FeCoB2 [I-4m2, #119] / DFT-PBEsol / a-axis lattice constant 2.909 Å / lattice parameter c 14.56 Å
Li2Fe2PAs [P4mm, #99] / DFT-PBEsol / a-axis lattice constant 3.702 Å / lattice parameter c 5.986 Å
half-Heusler TaFeSb / DFT-r2SCAN / a-axis lattice constant 5.917 Å [lab value: a = 5.938 Å (cubic half-Heusler, ceramic, powder XRD)]
WMoSSe3 [P3m1, #156], indium substituting for molybdenum, sublattice concentration 1/4 / PBE+D3(BJ) / a-axis lattice constant 3.316 Å / lattice parameter c 12.47 Å / mean distance between the dopant and its 6 nearest neighbours 2.625 Å / relative change in mean atomic volume 3.338 %